Calculated properties

compound & symmetry & system & functional & result & experiment \\
\hline
ordered Ga$_{0.625}$Al$_{0.375}$As & R3m & - & HSE06 & theoretical E$_g$^dir 1.633 eV & - \\
sulfurous anhydride & Ama2 & - & DD-PBE0 & theoretical E$_g$^dir 8.084 eV & - \\
ordered SrS$_{0.2}$Se$_{0.8}$ & I4/mmm & at 3 gigapascals & HSE06 & theoretical E$_g$^dir 3.042 eV & - \\
Ag1 C1 N1 S1 & Pnnm & +0.75% (001) biaxial strain & LDA & theoretical E$_g$^dir 2.068 eV & - \\
Ba3 S9 Sr1 Ta2 & P$\bar{3}$m1 & - & HSE06 & theoretical E$_g$^dir 1.473 eV; hole conductivity effective mass (directional harmonic mean) 0.753 m0 & - \\
C2 Na2 Pd1 & P$\bar{3}$m1 & -1.2% [0001] uniaxial strain & HSE06 & theoretical E$_g$^dir 1.674 eV; energy relative to the unstrained structure 3.147 meV atom⁻¹; longitudinal stress in uniaxial tension (+) or compression (−) -4.276 GPa & unstrained C2 Na2 Pd1 (P-3m1): smallest direct gap = 2.09 eV (powder, diffuse reflectance) \\
Pb4SSe3 & R3m & - & HSE06 & theoretical E$_g$^dir 1.962 eV & - \\
Ca4Po3Te & Pm-3m & - & AM05+SOC & theoretical E$_g$^dir 0.710 eV & - \\
ruthenium tetraoxide & I$\bar{4}$2m & at 1.5 gigapascals & HSE06+D3 & theoretical E$_g$^dir 3.846 eV & - \\
Ag2 Ni1 O4 Pt1 & P2/m & -1.5% [010] uniaxial strain & r2SCAN & theoretical E$_g$^dir 0.841 eV & - \\
Ca1 Sn1 Te2 & P4/mmm & - & vdW-DF3-opt2 & theoretical E$_g$^dir 0.312 eV & - \\
As1 Cs1 K2 O4 & I$\bar{4}$2m & at 10 gigapascals & AM05 & theoretical E$_g$^dir 4.406 eV & - \\
Al3 P2 Sb1 & I$\bar{4}$m2 & +1% [001] uniaxial strain & GW (G₀W₀@r²SCAN) & theoretical E$_g$^dir 2.007 eV & - \\
ordered Sn$_{0.25}$Ge$_{0.75}$O$_2$ & P2/m & - & TPSSh & theoretical E$_g$^dir 2.574 eV & - \\
KGaSnS4 & I-4 & +0.75% biaxial strain in the (001) plane & TM & theoretical E$_g$^dir 2.640 eV & unstrained KGaSnS4 (cubic, Pa-3): band gap = 2.1 eV \\
SrCu2O2 & I41/amd & -1% uniaxial strain along [001] & HSE06 & theoretical E$_g$^dir 3.245 eV & unstrained SrCu2O2 (I41/amd): band gap = 3.3 eV (298 K) \\
Ga5 In1 Se3 Te3 & Cm & uniaxial strain ∥ [010]: +2%, transverse dimensions constant & r²SCAN+D3(BJ) & theoretical E$_g$^dir 1.239 eV & - \\
Ba1 S3 Sn2 & I4/mmm & - & MS2 & theoretical E$_g$^dir 0.459 eV & - \\
Al2AsP & R3m & - & B3PW91 & theoretical E$_g$^dir 3.450 eV & - \\
Cs1 Li1 S1 & P4/nmm & - & LDA & theoretical E$_g$^dir 2.525 eV & - \\
ordered Mg$_{0.2}$Hg$_{0.2}$Zn$_{0.6}$Se & R3m & in the unit cell of MgHgZn$_3$S$_5$ & HSEsol & theoretical E$_g$^dir 1.574 eV & - \\
Y2ScInN4 & I4/mmm & at 3 GPa & DD-RSH-CAM & theoretical E$_g$^dir 1.601 eV & - \\
Ag2TiF6 & P-31m & - & TASK & theoretical E$_g$^dir 3.306 eV & - \\
Be1 Mg4 S1 Se4 & R3m & - & HSE06 & theoretical E$_g$^dir 3.584 eV; hole conductivity effective mass (directional harmonic mean) 0.609 m0 & - \\
rhombohedral bismuth iron oxide & - & -1.5% [0001] uniaxial strain & PBEsol & theoretical E$_g$^dir 0.811 eV & - \\
YScO4 & Cm & +2% biaxial strain in the (010) plane, other dimensions held & r²SCANh & theoretical E$_g$^dir 5.029 eV & - \\
Al3 As1 B1 P3 & Pmm2 & - & HSEsol & theoretical E$_g$^dir 1.486 eV & - \\
stannic sulfide & Fd$\bar{3}$m & - & HLE16 & theoretical E$_g$^dir 1.892 eV & SnS2 (CdI2 type (C6), P-3m1): smallest direct gap = 2.88 eV (direct transition, optical absorption) \\
ZnN6 & C2 & -0.8% biaxial strain in the (001) plane & LDA & theoretical E$_g$^dir 3.504 eV & - \\
Al1 Ca2 O6 Ta1 & Fm$\bar{3}$m & - & revTPSS & theoretical E$_g$^dir 3.632 eV & - \\
thallous tungstate & I$\bar{4}$2m & - & r2SCAN & theoretical E$_g$^dir 3.498 eV & - \\
BiGaO3 & Cm & -1% biaxial strain in the (001) plane & HSE06 & theoretical E$_g$^dir 4.106 eV; energy relative to the unstrained structure 2.004 meV atom⁻¹; avg. in-plane stress (+ = tension) -2.287 GPa & - \\